First-principles data

| Crystal | Space group | System | observed | Theory | Result |
|---|---|---|---|---|---|
| Nb2AsP | Imm2 | +2% biaxial strain in the (001) plane | - | DFT (PBE) | atomic volume 17.2 Å^3/atom |
| B2 AlRu | Pm-3m | - | volume 13.39 Å³/atom (diffraction) | DFT (PBE) | atomic volume 13.5 Å^3/atom |
| MoSb2 | Pnnm | on the lattice of CrSb2 | - | LAK | density of states N(E) averaged over approximately EF ± 0.4 eV 0.644 states/eV per atom |
| Zn₂GeSiN₄ | P2₁ | biaxially strained by +4.5% in the (100) plane | - | PET-OMat-S (machine-learned potential) | atomic volume 11.9 Å^3/atom |
| Zr2Ti3N5 | R-3m | at 1.5 GPa | - | DFT (PBEsol) | atomic volume 10.3 Å^3/atom |
| WCu₅ | P6₃22 | under an applied pressure of 3 GPa | - | DFT (r2SCAN) | density of states N(E) averaged over approximately EF ± 0.4 eV 0.598 states/eV per atom |
| Zn₃Pt₃Si₂ | Pmmm | under an applied pressure of 8 GPa | - | DFT (PBEsol) | lattice parameter along the a axis 3.865 Å; cell parameter along the b axis 3.936 Å; unit-cell parameter c 7.046 Å; calculated density 12.97 g cm⁻³; avg. NN distance rNN 2.601 Å |
| In2AlN3 | Imm2 | - | - | DFT (PBE) | calculated band gap 0.60 eV |
| AgP₂ | P2₁/c | biaxially strained by -2% in the (001) plane | - | HSE06@PBE | calculated Eg (direct) 1.453 eV |
| Ta₂NbTiSi₄ | Pmm2 | - | - | DFT (PBEsol) | atomic volume 15.3 Å^3/atom |
| Co2Ni3Si10 | Immm | +2.4% uniaxial strain along [010] | - | DFT (PBEsol) | calculated band gap 0.00 eV |
| Zr₄WC₅ | R3̄m | -1.5% axial strain in the [0001] direction | - | MACE-MPA-0 (machine-learned potential) | atomic volume 12.5 Å^3/atom |